DFT results

corundum-type Ga2O3 by SevenNet-0 (machine-learned potential) → mean atomic volume 10 Å³ per atom; vs lab value: Ga2O3 (C2/m): volume 10.44 Å³/atom (273 K, diffraction)
Ti2NiPd (space group P4mm) by DFT-PBEsol → mean atomic volume 14 Å³ per atom
L21 ZrRu2Sn, under biaxial strain of -1% in the (001) plane by hybrid DFT (HSE06) → mean atomic volume 16 Å³ per atom
BaSrPdMg (space group R3m) by DFT (r2SCAN) → mean atomic volume 39 Å³ per atom